| Formula | Symmetry | System | expt. | Method | Remark | Result |
|---|---|---|---|---|---|---|
| Na2ZnSnSSe3 | Cm | - | - | HSE | - | average volume per atom 26 A^3/atom |
| Ga2 La1 | P6/mmm | - | volume = 23.79 Å³/atom (diffraction) | MACE-MPA-0 (machine-learned potential) | - | average volume per atom 24 A^3/atom |
| Ag3 Cl8 Cu1 | R-3m | - | - | PBEsol+DMFT | - | max. long-lived d moment (PM state) 0.003 Bohr magnetons; largest instantaneous d-electron local moment 0.221 Bohr magnetons; quasiparticle mass enhancement 1/Z 1.000 |
| Bi2 Na4 Zn1 | R-3m | - | - | r²SCAN | - | theoretical direct gap Eg,dir 0.712 eV |
| Ca2 Ge3 La1 Pd1 Pt2 | Amm2 | - | - | GGA-PBEsol | doubtful: the result may have an error that comes from the set-up or the analysis | average distance from the Ge site to its first coordination shell 2.887 angstrom |
| BaAgAl3 | I4mm | - | - | PET-OMat-S (machine-learned potential) | - | formation energy from the elements -0.2 eV/atom |
| C2 Sn2 Ti1 Zr3 | P3m1 | ε = +3.6% along [11-20], all other strain components zero | - | optB86b-vdW | - | mean density of states in a window of roughly ±0.2 eV centred on EF 0.458 states/eV per atom |
| Ba1 Cu3 O4 | Pm-3n | - | - | r²SCAN | - | ρ 6.479 g/cm^3; mean distance to the closest neighbouring atom 2.129 angstrom; lattice parameter a 5.857 angstrom; average of the 8 shortest interatomic distances from the Ba site 2.536 angstrom |
| AuCuBi2O2Se2 | P-4m2 | - | - | LAK | doubtful | directional harmonic mean hole mass ⟨1/mh*⟩⁻¹ 0.570 m0 |
| Au3 Co2 Cu5 Fe2 | Cm | - | - | PET-OMat-S (machine-learned potential) | - | arithmetic mean of the Voigt and Reuss shear moduli 41.21 GPa; Young's modulus E in the Hill approximation 112.9 GPa; νH 0.369; polycrystalline longitudinal elastic wave velocity vl 4.116 km/s; polycrystalline transverse sound velocity 1.872 km/s; Debye temperature from elastic constants 264.6 K |
| Al3 In1 N6 Y2 | P1 | - | - | GGA-PBEsol | - | formation energy from the elements -1.2 eV/atom |
| Au4In3Sn3Sb2 | R3m | -0.5% biaxial strain in the (0001) plane | - | GGA-PBEsol | - | average volume per atom 24 A^3/atom |
| Cu2 Nb1 | Immm | - | - | PET-OMat-S (machine-learned potential) | doubtful: it relaxed to a cell whose proportions differ from the given one's by over 8% | compression modulus 160 GPa |
| KHCl2 | R-3m | - | - | r²SCAN | - | compression modulus 13 GPa |
| L12 TiPt3 | Pm-3m | -2% uniaxial strain along [110] | - | WC | - | reflectance (589 nm) 60.93 %; RI at 589 nm 5.416; extinction coefficient k at 589 nm 3.780; RI at 193 nm 1.383; extinction coefficient k at 193 nm 1.846 |
| Co4 Ga1 Pt4 | I4/mmm | - | - | r²SCAN | - | single-crystal elastic constant C13 182.1 GPa; single-crystal elastic constant C33 260.5 GPa; single-crystal elastic constant C44 116.6 GPa; maximum local spin moment 2.068 Bohr magnetons; νH 0.336; polycrystalline longitudinal elastic wave velocity vl 4.552 km/s |
| Ca4 Cu5 In2 Zn1 | Amm2 | - | - | PET-OMAD-S (machine-learned potential) | - | arithmetic mean of the Voigt and Reuss shear moduli 26.56 GPa; Young's modulus E in the Hill approximation 69.52 GPa; νH 0.309; polycrystalline longitudinal elastic wave velocity vl 4.131 km/s; polycrystalline transverse sound velocity 2.173 km/s; Debye temperature from elastic constants 271.0 K |
| NiSeO₃ (nickel(II) selenite) | Pnma | -1.5% biaxial strain parallel to (001) | - | HSE | not the ground state | net spin moment 0.4 μ_B/atom |
| Ca1 Cu2 O4 Sr1 | I4/mmm | - | - | r²SCAN+SOC | - | theoretical electronic band gap 0.0 eV |
| PtSCl2 | P-1 | +2.4% biaxial strain in the (100) plane | - | r²SCAN+rVV10 | - | average volume per atom 23 A^3/atom |
| C5H5Cl3Ti | P21/m | at 2 GPa | - | r²SCAN+D3(BJ) | doubtful | directional harmonic mean hole mass ⟨1/mh*⟩⁻¹ 3.977 m0 |
| WMoS3Se | - | sheet | - | Stillinger-Weber (force field) | - | frequency of the lowest Γ-point optical mode (negative values denote imaginary frequencies) 130.3 cm^-1 |
| Cd1 Cu4 Zr1 | F-43m | - | - | HSE | - | mean density of states in a window of roughly ±0.2 eV centred on EF 0.139 states/eV per atom; arithmetic mean of the Voigt and Reuss shear moduli 62.03 GPa; Young's modulus E in the Hill approximation 159.6 GPa; single-crystal elastic constant C11 191.5 GPa; single-crystal elastic constant C12 91.18 GPa; single-crystal elastic constant C44 71.49 GPa |
| CH₇N₇O₄ | Pc | +1.5% biaxial strain parallel to (001) | - | B3LYP | - | theoretical electronic band gap 4.2 eV |